First-principles data

## Sc4Mg9N3 (scandium magnesium nitride) (No. 166)
r2SCAN meta-GGA results
phonon-limited resistivity at room temperature along the most conductive direction (r2SCAN): 9.93 μΩ·cm
ratio of the largest to the smallest principal resistivity calculated with r2SCAN: 15.06
phonon-limited resistivity at 77 K from the Ziman formula (r2SCAN): 1.33 μΩ·cm
phonon-limited (1/ρ)(dρ/dT) at room temperature from r2SCAN: 0.412 % per K
r2SCAN Drude scattering time τ at room temperature: 22.9 fs
r2SCAN plasma frequency: 3.85 eV

## intermetallic SmPd5Au4 (No. 83)
r2SCAN meta-GGA results
phonon-limited resistivity at room temperature along the most conductive direction (r2SCAN): 9.66 μΩ·cm
ratio of the largest to the smallest principal resistivity calculated with r2SCAN: 1.42
phonon-limited resistivity at 77 K from the Ziman formula (r2SCAN): 2.40 μΩ·cm
phonon-limited (1/ρ)(dρ/dT) at room temperature from r2SCAN: 0.347 % per K
r2SCAN Drude scattering time τ at room temperature: 36.6 fs
r2SCAN plasma frequency: 3.33 eV

## intermetallic Ni3IrZn4 (No. 123)
r2SCAN meta-GGA results
phonon-limited resistivity at room temperature along the most conductive direction (r2SCAN): 8.72 μΩ·cm
ratio of the largest to the smallest principal resistivity calculated with r2SCAN: 1.30
phonon-limited resistivity at 77 K from the Ziman formula (r2SCAN): 1.70 μΩ·cm
phonon-limited (1/ρ)(dρ/dT) at room temperature from r2SCAN: 0.354 % per K
Drude scattering time τ at room temperature: 22.0 fs
r2SCAN plasma frequency: 4.85 eV

## Sc3O4 (scandium oxide) (No. 221)
r2SCAN meta-GGA results
phonon-limited resistivity at room temperature along the most conductive direction (r2SCAN): 16.97 μΩ·cm
ratio of the largest to the smallest principal resistivity calculated with r2SCAN: 1.00
phonon-limited electrical resistivity at 77 K from the Ziman formula: 0.61 μΩ·cm
phonon-limited (1/ρ)(dρ/dT) at room temperature from r2SCAN: 0.493 % per K
r2SCAN Drude scattering time τ at room temperature: 14.4 fs
r2SCAN plasma frequency: 4.48 eV

## Ta2MoCN2 (Amm2)
r2SCAN meta-GGA results
phonon-limited resistivity at room temperature along the most conductive direction (r2SCAN): 23.22 μΩ·cm
ratio of the largest to the smallest principal resistivity calculated with r2SCAN: 1.65
phonon-limited resistivity at 77 K from the Ziman formula (r2SCAN): 2.30 μΩ·cm
phonon-limited (1/ρ)(dρ/dT) at room temperature from r2SCAN: 0.491 % per K
r2SCAN Drude scattering time τ at room temperature: 46.4 fs
r2SCAN plasma frequency: 1.85 eV

## LiZnGe (lithium zinc germanide) (No. 187)
r2SCAN meta-GGA results
phonon-limited resistivity at room temperature along the most conductive direction (r2SCAN): 13.93 μΩ·cm
ratio of the largest to the smallest principal resistivity calculated with r2SCAN: 3.75
phonon-limited resistivity at 77 K from the Ziman formula (r2SCAN): 2.82 μΩ·cm
phonon-limited (1/ρ)(dρ/dT) at room temperature from r2SCAN: 0.367 % per K
r2SCAN Drude scattering time τ at room temperature: 16.1 fs
r2SCAN plasma frequency: 4.06 eV

## Na2CaSi4 (sodium calcium silicide) (No. 166)
r2SCAN meta-GGA results
phonon-limited resistivity at room temperature along the most conductive direction (r2SCAN): 21.21 μΩ·cm

## Li3PtGe2 (I41/amd)
r2SCAN meta-GGA results
phonon-limited resistivity at room temperature along the most conductive direction (r2SCAN): 21.86 μΩ·cm
ratio of the largest to the smallest principal resistivity calculated with r2SCAN: 1.76
phonon-limited resistivity at 77 K from the Ziman formula (r2SCAN): 4.34 μΩ·cm
phonon-limited (1/ρ)(dρ/dT) at room temperature from r2SCAN: 0.366 % per K
r2SCAN Drude scattering time τ at room temperature: 9.2 fs
r2SCAN plasma frequency: 4.55 eV

## Sc4O5 (scandium oxide) (No. 87)
r2SCAN meta-GGA results
phonon-limited resistivity at room temperature along the most conductive direction (r2SCAN): 21.36 μΩ·cm
ratio of the largest to the smallest principal resistivity calculated with r2SCAN: 1.77
phonon-limited electrical resistivity at 77 K from the Ziman formula: 1.44 μΩ·cm
phonon-limited (1/ρ)(dρ/dT) at room temperature from r2SCAN: 0.460 % per K
r2SCAN Drude scattering time τ at room temperature: 9.1 fs
r2SCAN plasma frequency: 4.23 eV

## ErNi6Si4 (erbium nickel silicide) (No. 187)
r2SCAN meta-GGA results
phonon-limited resistivity at room temperature along the most conductive direction (r2SCAN): 17.71 μΩ·cm

## ScTi2VB8 (scandium titanium vanadium boride) (No. 69)
r2SCAN meta-GGA results
phonon-limited resistivity at room temperature along the most conductive direction (r2SCAN): 9.38 μΩ·cm
ratio of the largest to the smallest principal resistivity calculated with r2SCAN: 1.16
phonon-limited resistivity at 77 K from the Ziman formula (r2SCAN): 0.38 μΩ·cm
phonon-limited (1/ρ)(dρ/dT) at room temperature from r2SCAN: 0.516 % per K
r2SCAN Drude scattering time τ at room temperature: 42.5 fs
r2SCAN plasma frequency: 3.35 eV

## CaScAlSi2 (calcium scandium aluminum silicide) (No. 62)
r2SCAN meta-GGA results
phonon-limited resistivity at room temperature along the most conductive direction (r2SCAN): 26.33 μΩ·cm
ratio of the largest to the smallest principal resistivity calculated with r2SCAN: 1.41
phonon-limited resistivity at 77 K from the Ziman formula (r2SCAN): 2.82 μΩ·cm
phonon-limited (1/ρ)(dρ/dT) at room temperature from r2SCAN: 0.398 % per K
r2SCAN Drude scattering time τ at room temperature: 20.3 fs
r2SCAN plasma frequency: 2.86 eV

## C14 Laves phase ScTc2 (No. 194)
r2SCAN meta-GGA results
phonon-limited resistivity at room temperature along the most conductive direction (r2SCAN): 74.25 μΩ·cm
ratio of the largest to the smallest principal resistivity calculated with r2SCAN: 1.37
phonon-limited resistivity at 77 K from the Ziman formula (r2SCAN): 16.99 μΩ·cm
phonon-limited (1/ρ)(dρ/dT) at room temperature from r2SCAN: 0.352 % per K
r2SCAN Drude scattering time τ at room temperature: 2.7 fs
r2SCAN plasma frequency: 4.44 eV

## NiP (nickel phosphide) (No. 61)
r2SCAN meta-GGA results
phonon-limited resistivity at room temperature along the most conductive direction (r2SCAN): 36.71 μΩ·cm
ratio of the largest to the smallest principal resistivity calculated with r2SCAN: 1.28
phonon-limited resistivity at 77 K from the Ziman formula (r2SCAN): 4.85 μΩ·cm
phonon-limited TCR at room temperature: 0.392 % per K
r2SCAN Drude scattering time τ at room temperature: 18.0 fs
r2SCAN plasma frequency: 2.55 eV

## intermetallic LiSc2Zn4Al (No. 123)
r2SCAN meta-GGA results
phonon-limited resistivity at room temperature along the most conductive direction (r2SCAN): 13.03 μΩ·cm
ratio of the largest to the smallest principal resistivity calculated with r2SCAN: 1.20
phonon-limited resistivity at 77 K from the Ziman formula (r2SCAN): 2.45 μΩ·cm
phonon-limited (1/ρ)(dρ/dT) at room temperature from r2SCAN: 0.363 % per K
r2SCAN Drude scattering time τ at room temperature: 12.7 fs
r2SCAN plasma frequency: 5.13 eV

## Ti3MoC3 (titanium molybdenum carbide) (No. 63)
r2SCAN meta-GGA results
phonon-limited resistivity at room temperature along the most conductive direction (r2SCAN): 31.23 μΩ·cm

## intermetallic Ni3PdZn4 (No. 123)
r2SCAN meta-GGA results
phonon-limited resistivity at room temperature along the most conductive direction (r2SCAN): 4.01 μΩ·cm
ratio of the largest to the smallest principal resistivity calculated with r2SCAN: 1.41
phonon-limited resistivity at 77 K from the Ziman formula (r2SCAN): 0.83 μΩ·cm
phonon-limited (1/ρ)(dρ/dT) at room temperature from r2SCAN: 0.358 % per K
Drude scattering time τ at room temperature: 25.3 fs
r2SCAN plasma frequency: 6.23 eV

## intermetallic LuScIr2 (No. 225)
r2SCAN meta-GGA results
phonon-limited resistivity at room temperature along the most conductive direction (r2SCAN): 3.64 μΩ·cm
ratio of the largest to the smallest principal resistivity calculated with r2SCAN: 1.00
phonon-limited resistivity at 77 K from the Ziman formula (r2SCAN): 0.66 μΩ·cm
phonon-limited (1/ρ)(dρ/dT) at room temperature from r2SCAN: 0.357 % per K
Drude scattering time τ at room temperature: 89.5 fs
r2SCAN plasma frequency: 3.87 eV

## MoCoB (molybdenum cobalt boride) (No. 62)
r2SCAN meta-GGA results
phonon-limited resistivity at room temperature along the most conductive direction (r2SCAN): 29.57 μΩ·cm
ratio of the largest to the smallest principal resistivity calculated with r2SCAN: 1.71
phonon-limited electrical resistivity at 77 K from the Ziman formula: 3.16 μΩ·cm
phonon-limited (1/ρ)(dρ/dT) at room temperature from r2SCAN: 0.427 % per K
r2SCAN Drude scattering time τ at room temperature: 33.2 fs
r2SCAN plasma frequency: 1.91 eV

## fluorite-type LaH2 (No. 225)
r2SCAN meta-GGA results
phonon-limited resistivity at room temperature along the most conductive direction (r2SCAN): 21.14 μΩ·cm
ratio of the largest to the smallest principal resistivity calculated with r2SCAN: 1.00
phonon-limited resistivity at 77 K from the Ziman formula (r2SCAN): 3.68 μΩ·cm
phonon-limited (1/ρ)(dρ/dT) at room temperature from r2SCAN: 0.390 % per K
r2SCAN Drude scattering time τ at room temperature: 14.7 fs
r2SCAN plasma frequency: 3.97 eV
measured: LaH2 (Fm-3m): plasma energy = 3.88 eV (film, ellipsometry)

## ordered LiMg0.5Hg0.5 (No. 225)
r2SCAN meta-GGA results
phonon-limited resistivity at room temperature along the most conductive direction (r2SCAN): 10.41 μΩ·cm
ratio of the largest to the smallest principal resistivity calculated with r2SCAN: 1.00
phonon-limited resistivity at 77 K from the Ziman formula (r2SCAN): 1.92 μΩ·cm
phonon-limited (1/ρ)(dρ/dT) at room temperature from r2SCAN: 0.365 % per K
r2SCAN Drude scattering time τ at room temperature: 8.6 fs
r2SCAN plasma frequency: 7.41 eV

## intermetallic DyCuAl3 (No. 107)
r2SCAN meta-GGA results
phonon-limited resistivity at room temperature along the most conductive direction (r2SCAN): 10.31 μΩ·cm
ratio of the largest to the smallest principal resistivity calculated with r2SCAN: 1.90
phonon-limited resistivity at 77 K from the Ziman formula (r2SCAN): 1.87 μΩ·cm
phonon-limited (1/ρ)(dρ/dT) at room temperature from r2SCAN: 0.374 % per K
r2SCAN Drude scattering time τ at room temperature: 18.0 fs
r2SCAN plasma frequency: 4.71 eV

## NbB2 (I41/amd)
r2SCAN meta-GGA results
phonon-limited resistivity at room temperature along the most conductive direction (r2SCAN): 9.17 μΩ·cm
ratio of the largest to the smallest principal resistivity calculated with r2SCAN: 1.09
phonon-limited resistivity at 77 K from the Ziman formula (r2SCAN): 0.73 μΩ·cm
phonon-limited (1/ρ)(dρ/dT) at room temperature from r2SCAN: 0.458 % per K
r2SCAN Drude scattering time τ at room temperature: 7.6 fs
r2SCAN plasma frequency: 8.24 eV

## intermetallic HfAu4 (No. 87)
r2SCAN meta-GGA results
phonon-limited resistivity at room temperature along the most conductive direction (r2SCAN): 15.23 μΩ·cm
ratio of the largest to the smallest principal resistivity calculated with r2SCAN: 1.18
phonon-limited resistivity at 77 K from the Ziman formula (r2SCAN): 3.68 μΩ·cm
phonon-limited (1/ρ)(dρ/dT) at room temperature from r2SCAN: 0.342 % per K
r2SCAN Drude scattering time τ at room temperature: 21.0 fs
r2SCAN plasma frequency: 3.70 eV